DFT results

- W3NbS8 (P-6m2, no. 187): RPBE (remark: doubtful) near-Fermi-level density of states (DOS, window half-width ≈ 0.4 eV) 0.185 states/eV per atom
- GeHf2N4 (Pm, no. 6): MACE-MPA-0 (machine-learned potential) minimum optical phonon frequency ω_min at the Γ point (imaginary modes negative) 64.85 1/cm
- TaTiC2 (P4/mmm): DFT-PBE ρ0λ within the basal plane 9.388 10⁻¹⁶ Ω m², ρλ product along [001] 9.303 10⁻¹⁶ Ω m²
- GaIn3N3As (Pm, no. 6): GFN1-xTB (tight binding) mean atomic volume 18.0 Å3/atom
- Sn2CuPt (P-3m1, no. 164), under biaxial strain of +1.6% in the (0001) plane, other dimensions fixed: DFT-PBEsol mean distance to the closest neighbouring atom 2.675 Å, shortest Cu nearest-neighbour distance 2.605 Å, longest center-to-vertex distance in the Cu coordination polyhedron 2.753 Å
- B2 AuLu, under biaxial strain of +2% in the (001) plane: LAK mean atomic volume 22.6 Å3/atom; vs observed: unstrained AuLu (Pm-3m): volume = 21.35 Å³/atom (diffraction)
- CuGaO2 (P3m1): SevenNet-0 (machine-learned potential) bulk modulus B 112 GPa; vs observed: CuGaO2 (delafossite, R-3m): bulk modulus = 202 GPa (powder)
- ZrSSe (P63mc): MACE-MPA-0+D3(BJ) (machine-learned potential) mean atomic volume 23.8 Å3/atom
- Cr3WO12 (Pm, no. 6): r2SCAN+rVV10 conduction-band effective mass 1.99 m_0
- MgSr2TeO6 (P4/mmm), at 2 GPa: DFT-PBEsol mean atomic volume 12.7 Å3/atom
- ZrPtSi (Pnma): PET-MAD-S 1.6 (machine-learned potential) bulk modulus B 165 GPa
- hexagonal La2O3 (P-3m1, no. 164): DFT-PBEsol static dielectric constant 26.2; vs observed: static permittivity = 30 (hexagonal)